The (010) surface plane of KSnH (P21/m, monoclinic) (slab thickness = 13.7 Å) was studied in r2SCAN+SOC, where its theoretical bandgap energy equals 0.4 eV.
The (10-10) surface plane of Rh2In2Sn (P-3m1, trigonal) (slab thickness = 7.7 Å) was studied in HISS+SOC (remark: doubtful: it includes the strain energy of another functional's geometry), where its surface energy γ equals 1.5 J/m^2.
Cl substituting for S in Cd4SSe3 (Pmm2) (1 in 4) was studied in PBEsol+D3 (remark: doubtful: it includes the strain energy of another functional's geometry), where its substitutional energy equals 0.7 eV.
SrMgAu2Ga2 (P-3m1, trigonal) was studied in HSE06 hybrid DFT, where its N(E) within ~0.2 eV of EF equals 0.284 states/eV per atom.
A neutral vacancy on the Pd sublattice (site 5 of 5) in CaLa3Pd12 (P4/mmm, tetragonal) (32 atoms/cell) was studied in DFT (PBEsol), where its N(E) within ~0.4 eV of EF equals 0.494 states/eV per atom.
Within r2SCAN meta-GGA, Pb on the Ag site in AgCuGa4 (P4/mmm, tetragonal) (site fraction 1/4) is found to have a substitutional energy of 0.7 eV.
Ta on the In site (site 2 of 3) in Pt3In2 (P63/mmc, hexagonal) (site fraction 1/16) was studied in HSE06 hybrid DFT, where its substitutional energy equals 0.8 eV.
Within HSEsol, the (10-10) surface plane of ScTiSnN (P63mc, hexagonal) (slab thickness = 13.7 Å) is found to have a theoretical bandgap energy of 0.0 eV.
Within PBEsol+DMFT, Al on the Co site in Y2CoAg (P4/mmm, tetragonal) (site fraction 1/8) is found to have a long-time d-shell moment in the paramagnet (maximum over sites) of 0.568 Bohr magnetons and a maximum instantaneous local moment of a d shell of 1.519 Bohr magnetons.
Within DFT (PBEsol), delafossite AgAlO2 (R-3m) is found to have a theoretical largest energy gap near the Fermi level of 1.524 eV and a theoretical energy gap between occupied and unoccupied states of 1.524 eV. Measurements on AgAlO2 (R-3m) find a band gap of 3.2 eV (3-layer polytype, powder, diffuse reflectance).
Mg3ZnSi2O8 (P-3m1, trigonal) was studied in DD-RSH-CAM, where its theoretical largest energy gap near the Fermi level equals 8.293 eV and its theoretical energy gap between occupied and unoccupied states equals 8.293 eV.
Within HSE06 hybrid DFT, CoAg (P3m1, trigonal) (remark: doubtful: it includes the strain energy of another functional's geometry) is found to have a formation enthalpy of 0.1 eV/atom.
Ir substituting for Ru in Sc4RuPd3 (P4/mmm) (1 in 4) was studied in MACE-MPA-0 (machine-learned potential), where its substitutional energy equals -0.8 eV.
Sc on the Cd site in monteponite (cadmium(II) oxide) (site fraction 1/16) was studied in DFT (PBEsol), where its N(E) within ~0.4 eV of EF equals 0.041 states/eV per atom.
Neutral W on the Pt site in WCoPt (Imm2, orthorhombic) (27 atoms/cell) was studied in DFT (PBEsol), where its N(E) within ~0.4 eV of EF equals 0.876 states/eV per atom.
The (110) surface of MgRuIn2 (Cmcm) (9.7 Å film) was studied in HSE12s, where its theoretical bandgap energy equals 0.0 eV.
Ni on the Ag site in PtAg3 (Pm-3m, cubic) (site fraction 1/24) was studied in DFT (PBEsol), where its N(E) within ~0.4 eV of EF equals 0.469 states/eV per atom, its spin polarization near the Fermi level equals -10.54 %, its net μ_spin per cell equals 0.512 Bohr magnetons and its largest atomic spin magnetic moment equals 0.376 Bohr magnetons.
Within r2SCAN meta-GGA, Sc4Ta2B3C (P1, triclinic) is found to have an atomic volume of 16 Å³/atom.
Within MACE-MPA-0 (machine-learned potential), MgNi2Si2 (I4/mmm) is found to have a C44 of 18.06 GPa, a Poisson's ratio (Hill) of 0.393, a polycrystalline P-wave velocity of 5.548 km s⁻¹, a transverse sound velocity vt of the polycrystalline aggregate of 2.333 km s⁻¹ and an elastic-constant Debye temperature TD of 323.8 K.
The (010) surface plane of Au2Ag3 (Immm, orthorhombic) (slab thickness = 8.2 Å) was studied in DFT (PBEsol) (remark: doubtful), where its N(E) within ~0.2 eV of EF equals 0.277 states/eV per atom.
Within HSE12s, the (010) surface of WTi3O8 (Immm) (9.8 Å film) is found to have a largest atomic spin magnetic moment of 0.644 Bohr magnetons.
Within r2SCAN meta-GGA, Mg on the Bi site in SrPd2Bi (R-3m, rhombohedral) (site fraction 1/8) is found to have a cell length a of 4.724 angstrom, a c-axis length of 15.44 angstrom, an average distance from the dopant site to its 6 nearest neighbors of 2.688 angstrom and a per-atom volume change ΔV/V0 of -0.774 %.
Within DFT (PBEsol), NiPtBi2 (P-3m1, trigonal) is found to have a N(E) within ~0.2 eV of EF of 0.543 states/eV per atom, an average band velocity magnitude at EF of 7.436 10⁵ m/s, a shear modulus (VRH average) of 37.16 GPa, a VRH-averaged elastic modulus E of 100.4 GPa, a C11 of 151.8 GPa and a C12 of 89.66 GPa.
A neutral N interstitial in Mg6Pd5Sn (C2/m) (24-atom cell) was studied in DFT-LDA, where its N(E) within ~0.4 eV of EF equals 0.316 states/eV per atom.
Within HSE06 hybrid DFT, CsAgS3 (C2/c, monoclinic) is found to have a theoretical largest energy gap near the Fermi level of 2.390 eV and a theoretical energy gap between occupied and unoccupied states of 2.390 eV.
Within rVV10, neutral Se on the S site (site 2 of 2) in Hf4S2Se5Te (P3m1, trigonal) (48 atoms per supercell, pure elements as reference) is found to have a formation enthalpy of 0.6 eV.
Neutral Zr on the Zn site in ZrMoZn4 (F-43m, cubic) (24 atoms/cell) was studied in HSE06 hybrid DFT (remark: doubtful: the average over energy may be far from the value at the Fermi level itself, and can even change the other way), where its N(E) within ~0.4 eV of EF equals 0.401 states/eV per atom.
Mg4La5Al (P4/mmm, tetragonal) was studied in HSE06 hybrid DFT, where its N(E) within ~0.2 eV of EF equals 0.830 states/eV per atom.
Within HSE06 hybrid DFT, SrCaCo4GaB3 (C2, monoclinic) (remark: doubtful: it includes the strain energy of another functional's geometry) is found to have a mixing enthalpy with respect to F222 SrCaCo4Ga4 and F222 SrCaCo4B4 of 69.39 meV/atom.
Within DFT (PBEsol), MnCrFe4Pt2Pd4 (P-1, triclinic) is found to have a magnetization M of 1.6 μB per atom.
MgCd2Hg2Se5 (I-4m2, tetragonal) was studied in MACE-MPA-0 (machine-learned potential), where its shear modulus (VRH average) equals 13.57 GPa, its VRH-averaged elastic modulus E equals 36.49 GPa, its C11 equals 62.10 GPa, its C12 equals 21.36 GPa, its C13 equals 34.23 GPa and its C33 equals 48.03 GPa.
Within r2SCAN meta-GGA, the (001) surface plane of Fe3Co2 (I4/mmm, tetragonal) (slab thickness = 14.1 Å) is found to have a magnetization M of 2.5 μB per atom.